Simulation summary

According to revPBE+D3, calcite-type cobalt carbonate (remark: D3 may have made this false) has an orientation-averaged shear modulus G of 54.5 GPa, an E (polycrystalline average) of 142 GPa, an aggregate Poisson's ratio of 0.303, a C11 of 235 GPa, a C12 of 106 GPa and a C13 of 73.4 GPa.
When PbF2 (Fm-3m) is measured, the shear modulus is 22.97 GPa (fluorite, single crystal, 300 K, Hill average of single-crystal constants, ultrasonic pulse), the Young's modulus is 60.6 GPa (β), the Poisson's ratio is 0.334 (fluorite, single crystal, 298 K, Hill average of single-crystal constants, resonance), the C11 is 96.08 GPa (single crystal, single-crystal elastic measurement) and the C12 is 46.63 GPa (cubic, single crystal, 298 K). According to r2SCAN+rVV10, PbF2 (Fm-3m) has an orientation-averaged shear modulus G of 24.6 GPa, an E (polycrystalline average) of 67.0 GPa, an aggregate Poisson's ratio of 0.362, a C11 of 116 GPa, a C12 of 63.3 GPa and a C13 of 63.3 GPa.
When BaF2 (Fm-3m) is measured, the shear modulus is 25.2 GPa, the Young's modulus is 66.8 GPa (298 K, Hill average of single-crystal elastic constants), the Poisson's ratio is 0.31 (cubic, 293 K, polycrystal average from single-crystal data), the C11 is 91.99 GPa (single crystal, 298 K) and the C12 is 41.57 GPa (single crystal, 298 K). At the DFT-LDA level, cubic barium fluoride shows an orientation-averaged shear modulus G of 27.7 GPa, an E (polycrystalline average) of 73.7 GPa, an aggregate Poisson's ratio of 0.329, a C11 of 106 GPa, a C12 of 54.8 GPa and a C13 of 54.8 GPa.
As measured, MgCO3 (R-3c) has a shear modulus of 67.93 GPa (calcite type, 298 K, Hill average of single-crystal stiffnesses, ultrasonic pulse), a Young's modulus of 169.7 GPa (magnesite), a Poisson's ratio of 0.251 (calcite type, 298 K, Hill average from measured single-crystal stiffnesses, ultrasonic pulse), a C11 of 259 GPa (magnesite, 298 K), a C12 of 75.6 GPa (magnesite) and a C13 of 58.8 GPa (magnesite). At the AM05 level, magnesite (magnesium carbonate) shows an orientation-averaged shear modulus G of 63.8 GPa, an E (polycrystalline average) of 159 GPa, an aggregate Poisson's ratio of 0.247, a C11 of 243 GPa, a C12 of 70.5 GPa and a C13 of 53.0 GPa.
According to r2SCAN+rVV10, RuO2 (Pa-3) has an orientation-averaged shear modulus G of 162 GPa, an E (polycrystalline average) of 406 GPa, an aggregate Poisson's ratio of 0.251, a C11 of 459 GPa, a C12 of 178 GPa and a C13 of 178 GPa.
According to r2SCANh, α-arsenic telluride (C2/m) has an orientation-averaged shear modulus G of 12.8 GPa, an E (polycrystalline average) of 30.7 GPa, an aggregate Poisson's ratio of 0.203, a C11 of 21.5 GPa, a C12 of 4.8 GPa and a C13 of 4.1 GPa.
In experiments on Tb (P63/mmc), the shear modulus is 22.75 GPa (hcp), the Young's modulus is 55.7 GPa (CRC handbook value), the Poisson's ratio is 0.261, the C11 is 69.24 GPa (α, close-packed hexagonal, single crystal, 300 K), the C12 is 24.32 GPa (α, hcp, single crystal, 300 K, adiabatic) and the C13 is 21.79 GPa (α, close-packed hexagonal, single crystal, 300 K). According to RPBE, α-terbium has an orientation-averaged shear modulus G of 23.6 GPa, an E (polycrystalline average) of 58.1 GPa, an aggregate Poisson's ratio of 0.234, a C11 of 65.2 GPa, a C12 of 18.4 GPa and a C13 of 21.4 GPa.
In experiments on CuCrO2 (R-3m), the C11 is 242 GPa (experimental value quoted from Aktas et al.). At the SCAN level, rhombohedral CuCrO₂ (cuprous chromite) (R3̄m) shows an orientation-averaged shear modulus G of 63.9 GPa, an E (polycrystalline average) of 171 GPa, an aggregate Poisson's ratio of 0.340, a C11 of 249 GPa, a C12 of 83.2 GPa and a C13 of 140 GPa.
In experiments on CdGeAs2 (I-42d), the shear modulus is 28 GPa, the Young's modulus is 76.2 GPa, the Poisson's ratio is 0.315, the C11 is 94.5 GPa (tetragonal, single crystal, 298 K), the C12 is 59.6 GPa (tetragonal, single crystal, 298 K) and the C13 is 59.7 GPa (chalcopyrite, single crystal, 290 K, ultrasonic wave velocity). According to DFT (PBE), chalcopyrite cadmium germanium arsenide has an orientation-averaged shear modulus G of 27.1 GPa, an E (polycrystalline average) of 69.4 GPa, an aggregate Poisson's ratio of 0.280, a C11 of 79.2 GPa, a C12 of 39.6 GPa and a C13 of 41.0 GPa.
Measurements on CeRu4Sb12 (Im-3) find a C11 of 152 GPa (filled skutterudite, single crystal, 77 K, ultrasonic phase comparison). According to RPBE, CeRu4Sb12 (Im-3) has an orientation-averaged shear modulus G of 53.3 GPa, an E (polycrystalline average) of 133 GPa, an aggregate Poisson's ratio of 0.249, a C11 of 183 GPa, a C12 of 40.7 GPa and a C13 of 40.7 GPa.
As measured, RbBr (Fm-3m) has a shear modulus of 6.5 GPa (298 K, Hill average of single-crystal elastic constants, ultrasonic), a Young's modulus of 17 GPa (polycrystal, 298 K), a Poisson's ratio of 0.298 (NaCl structure, polycrystal, 298 K, Voigt-Reuss-Hill average of single-crystal constants, from single-crystal elastic constants), a C11 of 31.6 GPa (295 K) and a C12 of 4.74 GPa. At the PBE0 level, rock-salt rubidium bromide shows an orientation-averaged shear modulus G of 6.67 GPa, an E (polycrystalline average) of 17.0 GPa, an aggregate Poisson's ratio of 0.275, a C11 of 29.2 GPa, a C12 of 4.3 GPa and a C13 of 4.3 GPa.
At the rVV10 level, orthorhombic intermetallic YCu₂ (Imma) shows an orientation-averaged shear modulus G of 21.6 GPa, an E (polycrystalline average) of 59.5 GPa, an aggregate Poisson's ratio of 0.377, a C11 of 128 GPa, a C12 of 58.3 GPa and a C13 of 88.2 GPa.
Measurements on LaRu4Sb12 (Im-3) find a C11 of 167.6 GPa (single crystal, 77 K, ultrasound). At the r2SCAN+D4 level, LaRu4Sb12 (Im-3) shows an orientation-averaged shear modulus G of 57.6 GPa, an E (polycrystalline average) of 147 GPa, an aggregate Poisson's ratio of 0.273, a C11 of 215 GPa, a C12 of 53.9 GPa and a C13 of 53.9 GPa.
In experiments on HfN (Fm-3m), the shear modulus is 174 GPa (rock salt), the Young's modulus is 530 GPa (fcc), the Poisson's ratio is 0.25 (cubic), the C11 is 679 GPa (rock salt) and the C12 is 119 GPa (295 K, neutron scattering). According to B3LYP, B1 hafnium nitride has an orientation-averaged shear modulus G of 154 GPa, an E (polycrystalline average) of 388 GPa, an aggregate Poisson's ratio of 0.261, a C11 of 566 GPa, a C12 of 122 GPa and a C13 of 122 GPa.
Experiment gives Ge (Fd-3m) a shear modulus of 53.82 GPa (cubic, 298 K), a Young's modulus of 131.1 GPa (298 K), a Poisson's ratio of 0.278 (close to -s12/s11, cube-axis value), a C11 of 129 GPa (diamond) and a C12 of 48.3 GPa (single crystal, 298 K). At the revPBE+D3 level, diamond-cubic Ge (Fd-3m) shows an orientation-averaged shear modulus G of 49.0 GPa, an E (polycrystalline average) of 117 GPa, an aggregate Poisson's ratio of 0.197, a C11 of 111 GPa, a C12 of 41.2 GPa and a C13 of 41.2 GPa.
When Co3O4 (Fd-3m) is measured, the shear modulus is 83.7 GPa (polycrystal, 295 K, resonant ultrasound spectroscopy), the Young's modulus is 219 GPa (polycrystal, 295 K, resonant ultrasound spectroscopy) and the Poisson's ratio is 0.308 (polycrystal, 295 K, resonant ultrasound spectroscopy). According to vdW-DF3-opt2, spinel cobalt(II,III) oxide has an orientation-averaged shear modulus G of 81.9 GPa, an E (polycrystalline average) of 218 GPa, an aggregate Poisson's ratio of 0.333, a C11 of 313 GPa, a C12 of 170 GPa and a C13 of 170 GPa.
In experiments on Ni2SiO4 (Fd-3m), the shear modulus is 106 GPa (spinel, single crystal, 298 K), the C11 is 366 GPa (spinel, single crystal, 298 K) and the C12 is 155 GPa (spinel, single crystal, 298 K). In experiments on Ni2SiO4 (olivine, Pnma), the Poisson's ratio is 0.29 (single crystal, 298 K, Hill average of single-crystal constants, Brillouin scattering). According to DFT (PBE), cubic Ni₂SiO₄ (nickel orthosilicate) (Fd3̄m) has an orientation-averaged shear modulus G of 87.2 GPa, an E (polycrystalline average) of 228 GPa, an aggregate Poisson's ratio of 0.308, a C11 of 320 GPa, a C12 of 137 GPa and a C13 of 137 GPa.
As measured, TiBe12 (I4/mmm) has a shear modulus of 128 GPa (D2b), a Young's modulus of 282 GPa (D2b) and a Poisson's ratio of 0.099 (D2b). At the HSE06+D3 level, tetragonal TiBe₁₂ (titanium beryllide) (I4/mmm) shows an orientation-averaged shear modulus G of 168 GPa, an E (polycrystalline average) of 362 GPa, an aggregate Poisson's ratio of 0.0783, a C11 of 422 GPa, a C12 of -9.6 GPa and a C13 of 24.0 GPa.
In experiments on TbVO4 (I41/amd), the C11 is 240 GPa and the C12 is 55 GPa. According to vdW-DF2, TbVO4 (I41/amd) has an orientation-averaged shear modulus G of 48.6 GPa, an E (polycrystalline average) of 129 GPa, an aggregate Poisson's ratio of 0.327, a C11 of 229 GPa, a C12 of 41.4 GPa and a C13 of 78.3 GPa.
As measured, LiYF4 (I41/a) has a shear modulus of 32 GPa, a Young's modulus of 75 GPa, a Poisson's ratio of 0.33 (tetragonal), a C11 of 121 GPa (ultrasonic), a C12 of 60.9 GPa (tetragonal, single crystal, 298 K) and a C13 of 52.6 GPa (single crystal). According to r2SCAN meta-GGA, tetragonal YLF has an orientation-averaged shear modulus G of 34.3 GPa, an E (polycrystalline average) of 91.3 GPa, an aggregate Poisson's ratio of 0.332, a C11 of 131 GPa, a C12 of 60.5 GPa and a C13 of 66.9 GPa.
In the lab, NiF2 (P42/mnm) shows a shear modulus of 45.9 GPa (rutile, 300 K, Hill average from single-crystal elastic constants, ultrasonic pulse), a Poisson's ratio of 0.331 (rutile, 300 K, Hill average from single-crystal elastic constants, ultrasonic pulse), a C11 of 145 GPa (300 K, ultrasonic pulse superposition), a C12 of 110.4 GPa (300 K, ultrasonic pulse superposition) and a C13 of 90.9 GPa (300 K, ultrasonic pulse superposition). According to r2SCANh, rutile nickel fluoride (P4₂/mnm) has an orientation-averaged shear modulus G of 45.0 GPa, an E (polycrystalline average) of 121 GPa, an aggregate Poisson's ratio of 0.344, a C11 of 151 GPa, a C12 of 121 GPa and a C13 of 99.1 GPa.
Experimentally, V3Ge (Pm-3n) has a C11 of 286.6 GPa (A15, single crystal, 77 K) and a C12 of 108.2 GPa (A15, single crystal, 298 K). At the SCAN level, A15 V3Ge (Pm-3n) shows an orientation-averaged shear modulus G of 66.0 GPa, an E (polycrystalline average) of 178 GPa, an aggregate Poisson's ratio of 0.351, a C11 of 309 GPa, a C12 of 145 GPa and a C13 of 145 GPa.
As measured, Mn3Sn (P63/mmc) has a C13 of 18.1 GPa (hexagonal kagome, antiferromagnetic, single crystal, 300 K, resonant ultrasound spectroscopy). According to revPBE+D3, Mn3Sn (P63/mmc) has an orientation-averaged shear modulus G of 64.3 GPa, an E (polycrystalline average) of 165 GPa, an aggregate Poisson's ratio of 0.283, a C11 of 247 GPa, a C12 of 91.0 GPa and a C13 of 51.8 GPa.
Measurements on CuI (F-43m) find a C11 of 45.1 GPa (sphalerite) and a C12 of 30.7 GPa (sphalerite). At the PBE+D3 level, marshite (copper(I) iodide) shows an orientation-averaged shear modulus G of 14.8 GPa, an E (polycrystalline average) of 40.1 GPa, an aggregate Poisson's ratio of 0.357, a C11 of 57.8 GPa, a C12 of 41.2 GPa and a C13 of 41.2 GPa.
In experiments on CoSb3 (Im-3), the shear modulus is 57 GPa (skutterudite, 298 K, 95% dense), the Young's modulus is 148 GPa (ultrasound and nanoindentation) and the Poisson's ratio is 0.2 (skutterudite, 298 K, 99% dense). According to AM05, cubic CoSb₃ (cobalt triantimonide) (Im3̄) has an orientation-averaged shear modulus G of 63.6 GPa, an E (polycrystalline average) of 156 GPa, an aggregate Poisson's ratio of 0.230, a C11 of 205 GPa, a C12 of 42.3 GPa and a C13 of 42.3 GPa.
When AgGaSe2 (I-42d) is measured, the C11 is 80.1 GPa (inelastic neutron scattering), the C12 is 51.6 GPa (inelastic neutron scattering) and the C13 is 52.6 GPa (inelastic neutron scattering). At the DFT (PBE) level, chalcopyrite AgGaSe2 (I-42d) shows an orientation-averaged shear modulus G of 17.8 GPa, an E (polycrystalline average) of 47.8 GPa, an aggregate Poisson's ratio of 0.342, a C11 of 68.1 GPa, a C12 of 43.1 GPa and a C13 of 42.7 GPa.
Experimentally, PbTe (Fm-3m) has a shear modulus of 21.1 GPa (rock salt, ultrasonic sound velocity), a Young's modulus of 58 GPa, a Poisson's ratio of 0.28 (300 K, ultrasonic pulse-echo), a C11 of 107.95 GPa (single crystal, 303.2 K) and a C12 of 7.64 GPa (altaite, 298 K). At the r2SCANh level, rock-salt PbTe (Fm-3m) shows an orientation-averaged shear modulus G of 27.0 GPa, an E (polycrystalline average) of 66.9 GPa, an aggregate Poisson's ratio of 0.241, a C11 of 117 GPa, a C12 of 6.1 GPa and a C13 of 6.1 GPa.
At the revPBE level, B1 magnesium sulfide shows an orientation-averaged shear modulus G of 49.3 GPa, an E (polycrystalline average) of 120 GPa, an aggregate Poisson's ratio of 0.216, a C11 of 130 GPa, a C12 of 40.6 GPa and a C13 of 40.6 GPa.
Experimentally, Ni3Si (Pm-3m) has a Young's modulus of 139.3 GPa. According to r2SCAN0, Ni3Si (Pm-3m) has an orientation-averaged shear modulus G of 128 GPa, an E (polycrystalline average) of 332 GPa, an aggregate Poisson's ratio of 0.296, a C11 of 376 GPa, a C12 of 218 GPa and a C13 of 218 GPa.
Measurements on B6O (R-3m) find a shear modulus of 207 GPa (polycrystal, 99% dense, pulse-echo ultrasound) and a Young's modulus of 484 GPa (polycrystal, 99% dense, pulse-echo ultrasound). According to rev-vdW-DF2, B6O (R-3m) has an orientation-averaged shear modulus G of 206 GPa, an E (polycrystalline average) of 475 GPa, an aggregate Poisson's ratio of 0.154, a C11 of 585 GPa, a C12 of 125 GPa and a C13 of 52.4 GPa.
As measured, AgGaS2 (I-42d) has a shear modulus of 19 GPa, a Young's modulus of 52 GPa, a Poisson's ratio of 0.37, a C11 of 87.9 GPa (chalcopyrite, Brillouin scattering), a C12 of 58.4 GPa (chalcopyrite, Brillouin scattering) and a C13 of 59.2 GPa (chalcopyrite, Brillouin scattering). According to PBE0, chalcopyrite AgGaS2 (I-42d) has an orientation-averaged shear modulus G of 22.6 GPa, an E (polycrystalline average) of 60.8 GPa, an aggregate Poisson's ratio of 0.347, a C11 of 88.7 GPa, a C12 of 55.9 GPa and a C13 of 56.6 GPa.
According to r2SCAN meta-GGA, barite-type barium chromate has an orientation-averaged shear modulus G of 13.3 GPa, an E (polycrystalline average) of 36.9 GPa, an aggregate Poisson's ratio of 0.388, a C11 of 91.9 GPa, a C12 of 48.0 GPa and a C13 of 39.7 GPa.